Calculated properties

zinc-blende GaP in F-43m
functional: HSE06@PBE
calculated band gap Eg: 2.25 eV
expt.: band gap = 2.3 eV (zinc-blende, indirect)

ordered Sn₀.₂₅Si₀.₂₅Ge₀.₅ in I4̄2d, (110) surface plane, slab thickness 6.3 Å, H-passivated
functional: HSE06@PBE
calculated band gap Eg: 1.83 eV

CoPtNi in I4mm, (110) surface, 3.7 Å film
functional: r²SCAN
calculated band gap Eg: 0.00 eV

ordered Sn₀.₅Ge₀.₅O₂ in I4₁md, (110) surface plane, 9.4 Å thin film
functional: LDA
calculated band gap Eg: 1.38 eV

WN in P6₃mc
functional: RPBE
calculated band gap Eg: 0.00 eV

SrCa₂F₆ in Immm, (110) surface plane, 6.5 Å thin film
functional: GGA-PBE
calculated band gap Eg: 6.37 eV

ordered W₀.₅Mo₀.₅Se₀.₅Te₁.₅ in Pm
functional: PBE0@PBE
calculated band gap Eg: 1.85 eV

ordered Sn₀.₅Ge₀.₅S₀.₂₅Se₀.₇₅ in Pm, isolated sheet, 2 layers thick
functional: GLLB-SC
calculated band gap Eg: 1.25 eV

1T-HfSe₂ in P3̄m1, isolated sheet, 2 layers thick
functional: HSE06
calculated band gap Eg: 1.10 eV
expt.: bulk HfSe2 (CdI2-type layered hexagonal, P-3m1): band gap = 1.22 eV (single crystal, 300 K, optical absorption)

TeO₃ in Pnma
functional: HSE06@PBE
calculated band gap Eg: 2.30 eV
expt.: TeO3 (VF3-type rhombohedral (phase I, beta-TeO3), R-3c): band gap = 3.25 eV (powder)

BiSbSeTe₂ in R3m, isolated sheet, 2 layers thick
functional: PBE+D4
calculated band gap Eg: 0.42 eV

RbAlF₄ in P4/mbm
functional: MS2
calculated band gap Eg: 7.73 eV